First-principles data

Within r²SCAN, orthorhombic CuCaBaLiO4 (Pmm2) (2 + 2 superlattice) is found to have a formation energy of -2.11 eV/atom.

When InAu (phase not stated) is measured, the band gap is 0 eV (a metal, no gap). orthorhombic InAu (Pnma) was studied in r2SCAN+SOC, where its calculated band gap equals 0.00 eV.

trigonal ZnAuPt2Sr2Ba2 (P3m1) (4 + 4 superlattice) was studied in EV93 (remark: doubtful: differences from other cells or methods may come from unequal k-meshes, smearings or other settings), where its density of states within about 0.4 eV of the Fermi level equals 0.706 states/eV per atom.

Ca4Pt4AlCd (Pmmm) (1 + 1 superlattice) was studied in r²SCAN, where its mean distance from Cd to its 4 nearest neighbours equals 2.675 Å.

When GaN (P63mc) is measured, a = 3.189, c = 5.186 Å (wurtzite, single crystal, 5e+19 carriers per cm³, 298 K, high-pressure grown platelets) and the density is 6.1 g/cm³ (298 K). Within HSE, gallium nitride is found to have a lattice constant a of 3.184 Å, a lattice constant c of 5.179 Å, a density of 6.114 g/cm³, a mean distance to the nearest neighbour of 1.945 Å and a mean distance from Ga to its 4 nearest neighbours of 1.947 Å.

monoclinic Pt4Ta4SiGe3 (Pm) was studied in GGA-PBEsol, where its volume equals 15.5 Å³/atom.

Within r²SCAN, Sc3Bi2Te (P-3m1) is found to have a volume of 26.6 Å³/atom.

Within HSE, orthorhombic ZnMg3S2Te2 (Pmm2) (remark: doubtful) is found to have a hole mass (harmonic mean over directions) of 0.559 m_e.

monoclinic SnTiZr2S2Se6 (Cm) (2 + 2 superlattice) was studied in LDA, where its density of states within about 0.4 eV of the Fermi level equals 0.227 states/eV per atom.

Cd2Mg4S2Te3Se (Cm) was studied in HSE, where its volume equals 29.2 Å³/atom.

Within PBEsol+U+SOC, rhombohedral Rh3Ir3Gd2C2 (R-3m) (1 + 1 superlattice) is found to have a density of states within about 0.4 eV of the Fermi level of 0.430 states/eV per atom, a largest spin moment on one atom of 6.846 μB and a largest orbital moment on one atom, in size of 0.005 μB.

tetragonal ZnRuY2C (P4/mmm) was studied in r2SCAN-L, where its density of states within about 0.4 eV of the Fermi level equals 0.373 states/eV per atom.

D022 niobium trialuminide was studied in HSE, where its volume equals 15.7 Å³/atom.

A nanosheet of SnNi2Te2 was studied in rev-vdW-DF2, where its formation energy equals -0.20 eV/atom.

Within GGA-PBEsol, monoclinic W2MnMgO8 (P2) (1 + 1 superlattice) (remark: not the ground state; doubtful) is found to have a hole mass (harmonic mean over directions) of 2.041 m_e.

orthorhombic CdPb2Se3 (Immm) was studied in LDA (remark: doubtful: it includes the strain energy of another functional's geometry), where its formation energy equals -0.53 eV/atom.

Within PBEsol+DMFT, orthorhombic AuAgTi2 (Pmm2) (3 + 3 superlattice) is found to have a largest lasting moment of a d shell in the paramagnet of 0.680 μB, a largest instantaneous moment of a d shell of 1.797 μB and a mass enhancement of the quasiparticles of 1.649.

Within SCAN, tetragonal AlCrV2 (P4_2/mmc) (remark: doubtful: it includes the strain energy of another functional's geometry) is found to have a formation energy of -0.13 eV/atom.

orthorhombic ordered InBr0.5Cl0.5 (Pmmm) (3 + 3 superlattice) was studied in GGA-PBEsol, where its density equals 4.397 g/cm³, its mean distance to the nearest neighbour equals 3.156 Å, its lattice constant a equals 4.502 Å, its lattice constant b equals 6.414 Å, its lattice constant c equals 13.53 Å and its mean distance from Br to its 6 nearest neighbours equals 3.231 Å.

trigonal MoVC2 (P3m1) (2 + 2 superlattice) was studied in LDA (remark: doubtful: it includes the strain energy of another functional's geometry), where its formation energy equals -0.16 eV/atom.

Within mBEEF, orthorhombic Hf4C3S (Cmmm) is found to have a density of states within about 0.4 eV of the Fermi level of 0.237 states/eV per atom.

Experiment gives PtFe3 (Pm-3m) a volume of 12.97 Å³/atom (diffraction). Within GGA-PBEsol, orthorhombic PtFe3 (Pmmn) (remark: doubtful) is found to have a volume of 11.8 Å³/atom.

Within HSE, Zn4TeSSe2 (P2221) (2 + 2 superlattice) is found to have a mean distance from Te to its 4 nearest neighbours of 2.603 Å.

Within r²SCAN, monoclinic Ir2CaSrO6 (C2/m) (2 + 2 superlattice) is found to have a formation energy of -1.87 eV/atom.

tetragonal ZnMgC (P4/nmm) (1 + 1 superlattice) was studied in PET-OMat-S (machine-learned potential), where its formation energy equals 0.44 eV/atom.

Sr2LiCuP2 (Pmm2) (2 + 2 superlattice) was studied in HSE, where its volume equals 21.6 Å³/atom.

hexagonal SnTi2P (P6_3/mmc) was studied in WC, where its density of states within about 0.4 eV of the Fermi level equals 0.729 states/eV per atom.

Within PET-OMat-S (machine-learned potential), rhombohedral Sc3B (R-3m) is found to have a formation energy of 0.03 eV/atom.

monoclinic RhNiCs2S4 (P2/m) (1 + 1 superlattice) was studied in HSE, where its volume equals 22.3 Å³/atom.

Within vdW-DF-cx, cubic PtAg3 (Pm-3m) (remark: doubtful: it includes the strain energy of another functional's geometry) is found to have a formation energy of 0.02 eV/atom.

A sheet of BSe was studied in mBEEF, where its calculated smallest direct gap equals 3.775 eV.

Within HSE, cubic Tl6Zr (Fm-3m) is found to have a calculated band gap of 0.00 eV.